Computed values

The (10-10) surface of Sc3Pd2Al3Si (P-62m) (6.1 Å film) was studied in HSE06, where its electron work function equals 3.53 eV.
Within LDA, Ta on the Zr site (12-fold site) in Zr6SiSb2 (P31m) (1 in 18) is found to have a density of states N(E) averaged over approximately EF ± 0.4 eV of 0.743 states/eV per atom.
Ta on the Y site (12-fold site) in Y3RuI3 (P21/m) (1 in 12) was studied in HSE06 (remark: doubtful: the moment doesn't fit the electron count, so bands are partly filled on this k-mesh), where its computed energy gap between occupied and unoccupied states equals 0.000 eV, its total magnetic moment per cell equals 1 μB and its largest atomic spin magnetic moment equals 0.721 μB.
Within BLYP, a neutral Ti-site vacancy (site 2 of 4) in Ti3NbC2N2 (Pm) (32-atom cell) is found to have a density of states N(E) averaged over approximately EF ± 0.4 eV of 0.309 states/eV per atom.
Within rVV10, a neutral Sn-site vacancy (site 3 of 4) in VSn4S5Se5 (P3m1) (45-atom cell) is found to have a density of states N(E) averaged over approximately EF ± 0.4 eV of 0.522 states/eV per atom, a DOS spin polarization near EF of 29.35 % and a total magnetic moment per cell of 3.911 μB.
Within HSE12s, the (0001) Hf2CuZn6 surface (P-3m1) (11.1 Å film) is found to have an electron work function of 4.42 eV.
Ru substituting for Cu in stannite Cu2ZnGeSe4 (I-42m) (1 in 8) was studied in HSE06, where its computed maximum gap around the Fermi energy equals 0.382 eV, its computed energy gap between occupied and unoccupied states equals 0.382 eV, its total magnetic moment per cell equals 3 μB and its largest atomic spin magnetic moment equals 2.054 μB. In experiments on undoped Cu2ZnGeSe4 (I-4), the band gap is 1.38 eV (powder, diffuse reflectance).
nickel monoaluminide (P3m1) was studied in PBEsol, where its cell parameter a equals 2.719 Å, its lattice constant c equals 11.69 Å, its theoretical density equals 5.706 g/cc, its mean nearest-neighbor separation equals 2.421 Å and its minimum nearest-neighbour distance equals 2.403 Å. When NiAl (Pm-3m) is measured, the density is 5.86 g/cm³.